Simulation summary

According to r2SCAN+D3(BJ), zinc-blende cadmium telluride (space group F-43m) (-0.75% biaxial strain in the (001) plane) has an atomic volume of 34.2 Å3/atom. Measurements on unstrained CdTe (F-43m) find a volume of 34.01 Å³/atom (diffraction).
At the LDA level, rubidium tin bromide (RbSnBr3) (space group Pm-3m) (at 2 GPa) shows an atomic volume of 33.5 Å3/atom.
At the PET-MAD-S 1.6 (machine-learned potential) level, ordered MgSn0.5Ge0.5N2 (space group Pc) (-2% uniaxial strain along [001]) shows an atomic volume of 12.7 Å3/atom.
According to PBEsol, Cu2InScO4 (copper indium scandium oxide) (space group P-31m) has an atomic volume of 13.3 Å3/atom.
At the rigid-ion Morse (force field) level, ordered Sn0.5Si0.5O2 (space group P321) shows an atomic volume of 20.2 Å3/atom.
At the PBEsol level, the Ir-Cu compound IrCu (space group P-1) shows an atomic volume of 13.6 Å3/atom.
At the r²SCAN level, chalcopyrite ZnSnP2 (space group I-42d) shows an atomic volume of 22.6 Å3/atom.
At the PBE level, YVCo3B (yttrium vanadium cobalt boride) (space group P6/mmm) shows an atomic volume of 12.6 Å3/atom.
At the PBEsol level, NbMoN2 (space group Pmm2) shows an atomic volume of 10.2 Å3/atom.
At the PBE+U level, MnDy2SbO7 (space group Imma) shows an atomic volume of 12.5 Å3/atom.
According to GFN1-xTB (tight binding), ordered Ge0.75Si0.25 (space group C2/m) (+1.6% biaxial strain in the (100) plane) has an atomic volume of 24.2 Å3/atom.
At the SevenNet-0+D3(BJ) (machine-learned potential) level, ordered Rb0.5Li0.5BiO3 (space group R32) shows an atomic volume of 14.3 Å3/atom.
At the PET-OMat-S (machine-learned potential) level, LiFe6Ge4 (lithium iron germanide) (space group R-3m) (+1.5% biaxial strain in the (0001) plane) shows an atomic volume of 13.2 Å3/atom. As measured, unstrained LiFe6Ge4 (R-3m) has a volume of 13.13 Å³/atom (diffraction).
According to PBEsol, ThReB4 (thorium rhenium boride) (space group Cmmm) (+2% biaxial strain in the (001) plane) has an atomic volume of 11.2 Å3/atom.
At the PBEsol level, In2GaAsSb2 (space group Imm2) (+3.6% biaxial strain in the (010) plane) shows an atomic volume of 31.9 Å3/atom.
According to r²SCAN, the Th-Bi compound Th5Bi3 (space group P63/mcm) has an atomic volume of 32.2 Å3/atom.